Simulation summary

trigonal BiSbSSe2 (space group P3m1) by rVV10 (remark: without LO-TO splitting) -> top optical phonon 211 cm-1
cubic Sr2MnSO6 (space group Fm-3m) by PBEsol (remark: not the ground state; without LO-TO splitting) -> top optical phonon 676 cm-1
Cd3SnSeTe3 (space group R3m) by r2SCAN (remark: without LO-TO splitting) -> top optical phonon 158 cm-1
monoclinic KRbBi2S4 (space group C2) by r2SCAN (remark: without LO-TO splitting) -> top optical phonon 294 cm-1
hexagonal CsCaCO3F (space group P-6m2) by SevenNet-l3i5 (machine-learned potential) (remark: without LO-TO splitting) -> top optical phonon 1421 cm-1
B4PAsSb2 (space group R3m), -0.5% uniaxial strain along [11-20] by r2SCAN (remark: without LO-TO splitting) -> top optical phonon 761 cm-1
orthorhombic Na2V2Br5Cl (space group Amm2) by HSE06 (remark: not the ground state; without LO-TO splitting) -> top optical phonon 290 cm-1
tetragonal Pd3Mg (space group I4/mmm) by HSE12s (remark: without LO-TO splitting) -> top optical phonon 241 cm-1
cubic Sc2CdIn (space group Fm-3m) by HSE06 (remark: without LO-TO splitting) -> top optical phonon 198 cm-1
V3GaO6 (space group R3) by PBEsol (remark: without LO-TO splitting) -> top optical phonon 602 cm-1
Al4N3As (space group Pmm2) by PBEsol (remark: without LO-TO splitting) -> top optical phonon 685 cm-1
Ga2GeTe (space group I-42d), +2% biaxial strain in the (001) plane by r2SCAN (remark: without LO-TO splitting) -> top optical phonon 283 cm-1
tetragonal Hf2MoPd (space group P4/mmm) by HSE06 (remark: without LO-TO splitting) -> top optical phonon 211 cm-1
cubic PdIn (space group Pm-3m), under biaxial strain of -2% in the (111) plane by LDA (remark: without LO-TO splitting) -> top optical phonon 169 cm-1
rhombohedral BaSrPdGa (space group R3m) by PET-OMAD-S (machine-learned potential) (remark: without LO-TO splitting) -> top optical phonon 179 cm-1
orthorhombic TaCo2B4 (space group Immm) by HSE06 (remark: without LO-TO splitting) -> top optical phonon 835 cm-1
hexagonal K3Sr3P2Sb (space group P-62m) by PET-OMAD-S (machine-learned potential) (remark: without LO-TO splitting) -> top optical phonon 205 cm-1
rhombohedral Ba2Ir2Zn (space group R-3m) by PBEsol (remark: without LO-TO splitting) -> top optical phonon 233 cm-1
tetragonal V5Cr (space group P4/mmm) by HSE06 (remark: without LO-TO splitting) -> top optical phonon 290 cm-1
antifluorite Mg2C by PBEsol (remark: without LO-TO splitting) -> top optical phonon 406 cm-1
cubic MgTiIrRh (space group F-43m) by LDA (remark: without LO-TO splitting) -> top optical phonon 350 cm-1
tetragonal TiZr2Zn3 (space group P4/mmm) by HSE06 (remark: without LO-TO splitting) -> top optical phonon 235 cm-1
tetragonal Pb3Si5 (space group I-42m) by HSE06 (remark: without LO-TO splitting) -> top optical phonon 451 cm-1
trigonal TiZrPtSe6 (space group P312) by r2SCAN+rVV10 (remark: without LO-TO splitting) -> top optical phonon 260 cm-1
tetragonal Mg4ZnGa (space group I422) by HSE06 (remark: without LO-TO splitting) -> top optical phonon 239 cm-1
Ga6Se5S (space group P3m1) by r2SCAN+D3(BJ) (remark: without LO-TO splitting) -> top optical phonon 331 cm-1
trigonal W3MoS4Te4 (space group P3m1) by rVV10 (remark: without LO-TO splitting) -> top optical phonon 390 cm-1
monoclinic MgCu2SiTe3Se (space group Cm) by HISS+SOC (remark: without LO-TO splitting) -> top optical phonon 400 cm-1
monoclinic Sr2InTaO6 (space group C2/m) by PBEsol (remark: without LO-TO splitting) -> top optical phonon 804 cm-1
orthorhombic Nb (space group Fddd), under biaxial strain of +0.75% in the (010) plane by HSE06 (remark: without LO-TO splitting) -> top optical phonon 218 cm-1
monoclinic RbKZnSn (space group P2_1/m) by HSE06 (remark: without LO-TO splitting) -> top optical phonon 231 cm-1
tetragonal CsAgC2 (space group P4/mmm) by LDA (remark: without LO-TO splitting) -> top optical phonon 2023 cm-1; vs experiment: CsAgC2 (P42/mmc): highest zone-centre phonon = 1965 cm⁻¹ (powder, Raman)